Simulation summary

Ge2O8SiZr (Imm2, #44), at 4 gigapascals by r²SCAN -> calculated Eg 2.86 eV
C15 CaPt2 (Fd-3m, #227) by revTPSS -> V/N 18.4 Å³ per atom
SrRuO3 (Pnma), +4.5% shear strain between [010] and [001] by MACE-MPA-0 (machine-learned potential) -> strain energy Es 4.487 meV per atom, shear stress τ 2.552 GPa
B2 PdCu (Pm-3m) by PBEsol -> E_f -0.11 eV per atom [measured: formation enthalpy -25.3 kJ/mol]
AlIn2N3 (Cmc21, #36), ε_biax = -2.4% in the (100) plane by PBE -> V/N 13.6 Å³ per atom
CdPbS2 (R3m, #160) by PBE+D3(BJ) -> V/N 30.4 Å³ per atom
delta2-molybdenum mononitride, ε_biax = -2% in the (0001) plane by PET-OMAD-S (machine-learned potential) -> V/N 9.5 Å³ per atom [measured: unstrained MoN (P63mc): volume 10.01 Å³/atom (diffraction)]
I2PRb5 (P4/mmm, #123), at 0.5 gigapascals by PBE+D3 -> V/N 50.8 Å³ per atom
GeSe2Sn (R-3m, #166), ε_biax = +0.5% in the (0001) plane by PBEsol -> strain perpendicular to the (0001) plane -0.474 %
K2Te (Fm-3m), +5.4% shear strain between [001] and [110] by HSE06@PBE -> calculated Eg 2.75 eV
wurtzite beryllium selenide by PBE -> V/N 17.5 Å³ per atom
titanium(IV) sulfide (TiS2) (P-3m1, #164), under uniaxial strain of +2.4% in the [1-100] direction, other dimensions fixed by GFN1-xTB (tight binding) (remark: doubtful: it relaxed to a cell whose proportions differ from the given one's by over 8%) -> lowest q = 0 optical phonon frequency ν_opt (minus sign if imaginary) 218.0 cm^-1